Simulation summary

According to HSE06@PBE, PdPtCl4 (Pc, no. 7) has a theoretical E_gap of 2.24 eV.
Experimentally, Si0.5Ge0.5 (alloy, amorphous) has an optical gap of 1.45 eV (film, hydrogenated a-Si,Ge:H, about 50 at.% Ge, glow discharge, Tauc plot). According to GFN1-xTB (tight binding), ordered Si0.5Ge0.5 (P3m1, no. 156) has a theoretical largest gap near E_F of 0.241 eV and a theoretical HOMO-LUMO gap of 0.241 eV.
At the GGA-PBE level, Si substituting for Al (5-fold site) in LaAgAl3 (I4mm) (1 in 27) (remark: doubtful) shows a ΔE_sub of -0.14 eV.
According to GGA-PBEsol, the neutral Ge vacancy (VGe) (next to 2 Ge and 2 Si) in ordered Ge0.75Si0.25 (P-1, no. 2) (32-atom cell, Si-rich growth conditions) has an E_form of 2.97 eV.
At the GGA-PBEsol level, Te on the Se site (TeSe) (next to 1 Hg and 3 Mg) in ordered Mg0.5Hg0.5Se (R3m, no. 160) (1 out of 14) shows a theoretical HOMO-LUMO gap of 0.195 eV and a theoretical largest gap near E_F of 0.376 eV.
According to LDA, a (001) thin film of VO2 (~7 Å thick, outermost V replaced by Ti) has a magnetic moment of 0.16 μB/atom.
At the B3LYP level, the neutral Sb vacancy (VSb) in SbFeO3 (R3c, no. 161) (supercell of 30 atoms) (remark: doubtful) shows a total spin magnetic moment of the cell of 1 μ_B.
At the GGA-PBE level, MgZn2O3 (P2/m, no. 10) shows a lattice constant a of 5.270 angstrom, a cell parameter along the b axis of 3.049 angstrom and a lattice constant c of 7.456 angstrom.
According to GGA-PBEsol, Ti2TaCo6Al3 (Pmm2, no. 25) has an average DOS within approximately ±0.4 eV of the Fermi level of 0.742 states/eV per atom, a degree of spin polarisation around E_F of -0.57 % and a maximum spin magnetic moment on a single atom of 0.263 μ_B.
Measurements on SnO2 (P42/mnm) find a band gap of 3.7 eV (n-type). According to PBE+D3(BJ), the SnO2 (10-10) surface (P3_121, no. 152) (t_film = 7.6 Å) has a theoretical minimum direct band gap of 1.127 eV.
Measurements on Ge2Bi2Te5 (P-3m1) find a formation enthalpy of -210 kJ/mol (powder, 298 K, EMF of concentration cells). At the PET-OMAD-S (machine-learned potential) level, Ge2Bi2Te5 (Cm, no. 8) shows a ΔH_f of -0.11 eV atom⁻¹.
Experimentally, BaRu2As2 (I4/mmm) has a = 4.152, c = 12.25 Å (ThCr2Si2-type tetragonal, 300 K, powder XRD). At the GGA-PBE level, ThCr2Si2-type BaRu2As2 shows a lattice constant a of 4.201 angstrom, a lattice constant c of 12.36 angstrom, a mass density of 7.451 g cm⁻³, an average nearest-neighbour interatomic distance of 2.652 angstrom and a closest atom–atom distance of 2.441 angstrom.
At the PET-OMat-S (machine-learned potential) level, the (100) surface of MgZn4S5 (Imm2) (5.7 Å film) shows a surface formation energy of 0.47 J/m².
According to GGA-PBEsol, Ga substituting for Si (next to 3 Ge and 1 Si) in SnSi3Ge4 (Cm) (16.7% Ga) has a theoretical HOMO-LUMO gap of 0.000 eV.
According to r²SCAN, the (010) surface of LiInSe2 (Pna21) (12.6 Å film) has a surface formation energy of 0.43 J/m².
At the GGA-PBE level, the (110) surface of Fe2PtPd (Pmmm) (6.6 Å film) shows a vacuum work function of 4.86 eV.
In experiments on SbSI (Pnma), the optical gap is 1.95 eV (paraelectric, 300 K, optical absorption edge). At the PBE0@PBE level, paraelectric SbSI shows a theoretical largest gap near E_F of 2.952 eV and a theoretical HOMO-LUMO gap of 2.952 eV.
At the GGA-PBE level, PtNiGeSi (Pmn2_1, no. 31) shows an average DOS within approximately ±0.2 eV of the Fermi level of 0.265 states/eV per atom.
At the PBE+D3 level, CaSb2 (Cmcm, no. 63) shows an average DOS within approximately ±0.4 eV of the Fermi level of 0.334 states/eV per atom.
As measured, InP (F-43m) has a surface energy of 0.86 J/m² (single crystal, (110) face, indentation bend fracture). At the r²SCAN level, the rock-salt InP (001) surface (t_film = 16.4 Å) (remark: doubtful: it includes the strain energy of another functional's geometry) shows a surface formation energy of 0.46 J/m².
Experimentally, Zr0.25Ti0.75 (alloy, α (hcp), P63/mmc) has a band gap of 0 eV (a metal, no gap). At the r²SCAN level, ordered Zr0.25Ti0.75 (P6_3/mmc, no. 194) shows a theoretical E_gap of 0.00 eV.
At the r²SCAN level, PtSeTe (P3m1, no. 156) shows an average DOS within approximately ±0.4 eV of the Fermi level of 0.285 states/eV per atom.
At the B3LYP level, Ag on the Co site (AgCo) in H2CoO2 (C2/m, no. 12) (1 out of 6) (remark: doubtful: the moment doesn't fit the electron count, so bands are partly filled on this k-mesh) shows a theoretical largest gap near E_F of 2.442 eV, a theoretical HOMO-LUMO gap of 0.000 eV, a total spin magnetic moment of the cell of 3.5 μ_B and a maximum spin magnetic moment on a single atom of 2.876 μ_B.
At the GGA-PBEsol level, Zr on the Hf site (ZrHf) in HfMoN2 (P-6m2, no. 187) (dopant: Zr, 25%) (remark: doubtful: differences from other cells or methods may come from unequal k-meshes, smearings or other settings) shows an average DOS within approximately ±0.4 eV of the Fermi level of 0.540 states/eV per atom.